Computed values

Al2Y2BN5 (R3m), constrained to the Sc2Al2BN5 lattice / PBE / calculated smallest valence-to-conduction band gap at the same k-point 1.899 eV
PdPtRu2Si4 (Pm) / PBEsol (remark: doubtful: it includes the strain energy of another functional's geometry) / enthalpy of formation -0.70 eV/atom
HfZr2Ta3N6 (Pmm2) / PBE / ρ 12.05 g/cm³ / average nearest-neighbor distance 2.229 Å / a-axis length 3.179 Å / unit-cell edge length b 4.487 Å / c lattice constant 9.544 Å / mean Zr-site bond distance (CN = 6) 2.258 Å
gamma-P3N5 (Imm2), +2.4% biaxial strain in the (001) plane, other dimensions held / revTPSS / effective mass of electrons 0.74 m0
cubic CaTiO3 (Pm-3m), started as Cmmm / PBEsol (remark: doubtful: it includes the strain energy of another functional's geometry) / total-energy difference E − E_Cmcm 58.50 meV per atom
K2LuAuI6 (Fm-3m) / PET-OMat-S (machine-learned potential) (remark: without LO-TO splitting) / highest phonon wavenumber at q = 0 (without LO–TO splitting) 132 cm⁻¹
ordered HgS0.5Se0.5 (Pmc21) / PBEsol / ρ 7.806 g/cm³ / average nearest-neighbor distance 2.580 Å / a-axis length 4.252 Å / unit-cell edge length b 7.371 Å / c lattice constant 6.953 Å / mean Hg-site bond distance (CN = 4) 2.607 Å
YScIn2N4 (Pmm2), +1.6% uniaxial strain along [100] / PET-OMat-S (machine-learned potential) / strain energy per atom 2.861 meV per atom / uniaxial stress (tension positive) 4.312 GPa
Ni2NBr (P3m1) / PBEsol / a-axis length 3.239 Å / c lattice constant 6.066 Å / ρ 6.368 g/cm³ / average nearest-neighbor distance 1.961 Å / minimum first-shell coordination distance d_min of N 1.737 Å / d_max from N to its first coordination shell 1.876 Å
SrMnBi2 (I-4m2), +2.25% uniaxial strain along [110], other dimensions held / PBE / maximum atom-resolved spin moment 4.497 Bohr magnetons [experiment: unstrained SrMnBi2 (I4/mmm): ordered moment = 3.75 μB (single crystal, for Mn, 10 K, single-crystal neutron diffraction)]
thortveitite-type In2Ge2O7 (C2/m), pressurized to 3 GPa / PBE / d_max from Ge to its first coordination shell 1.785 Å / volume strain εV -2.214 %
ordered BiSbSe1.5Te1.5 (R3m), (0001)-plane biaxial strain: +1% / MACE-MPA-0+D3(BJ) (machine-learned potential) / strain energy per atom 1.117 meV per atom / half-trace of the in-plane stress tensor (compression negative) 0.586 GPa
Ni3Co3Fe2 (P-4m2), (001)-plane biaxial strain: +0.5% / LDA (remark: doubtful) / density of electronic states g(E) within roughly 0.2 eV on either side of the Fermi level 0.840 states/eV per atom
MoTiN2 (Cc), (100)-plane biaxial strain: -1.5% / r²SCAN / d_max from N to its first coordination shell 2.213 Å / ε⊥ (normal to the (100) plane) 1.724 %
ordered NbTi3Si3.5Ge0.5 (Pmmm), [100], [010] shear strain component = +2.25% / r²SCAN / density of electronic states g(E) within roughly 0.4 eV on either side of the Fermi level 0.550 states/eV per atom / strain energy per atom 1.643 meV per atom / stress in shear 1.580 GPa
In2Te2S, sheet / PBEsol (remark: doubtful: it includes the strain energy of another functional's geometry) / enthalpy of formation -0.23 eV/atom
SiGe5N8 (Pm) / PBE+D3(BJ) / calculated smallest valence-to-conduction band gap at the same k-point 2.531 eV
Y3Sc2InP6 (P3m1) / PET-OMAD-S (machine-learned potential) / Hill shear modulus 44.20 GPa / VRH Young's modulus 113.8 GPa / elastic modulus C11 155.2 GPa / elastic modulus C12 52.19 GPa / elastic modulus C13 60.87 GPa / elastic modulus C33 143.7 GPa
Ba2ScTaO6 (Pmm2) / SCAN / calculated VBM–CBM gap 1.90 eV [experiment: Ba2ScTaO6 (Fm-3m): band gap = 4.66 eV (powder, diffuse reflectance)]
In2B4N5As (P3m1) / PBE+D3(BJ) / ρ 5.025 g/cm³ / average nearest-neighbor distance 1.780 Å / a-axis length 2.634 Å / c lattice constant 22.99 Å / mean In-site bond distance (CN = 3) 2.495 Å
AuAgF4 (I4/mcm), (001)-plane biaxial strain: +1% / r²SCAN / ε⊥ (normal to the (001) plane) -1.177 %
CaSO4 (Pmn21) / PBE / enthalpy of formation -2.19 eV/atom [experiment: CaSO4 (β): formation enthalpy = -1420.8 kJ/mol, or -2.4543 eV/atom (298 K)]
ordered Sc0.6In0.4N (I4/mmm), (001)-plane biaxial strain: +0.5% / PET-MAD-S 1.6 (machine-learned potential) / frequency of the lowest Γ-point optical mode (negative values denote imaginary frequencies) 113.7 cm⁻¹
InAgTe2 (R3m) / rSCAN / calculated VBM–CBM gap 0.00 eV [experiment: InAgTe2 (I-42d): band gap = 1.04 eV]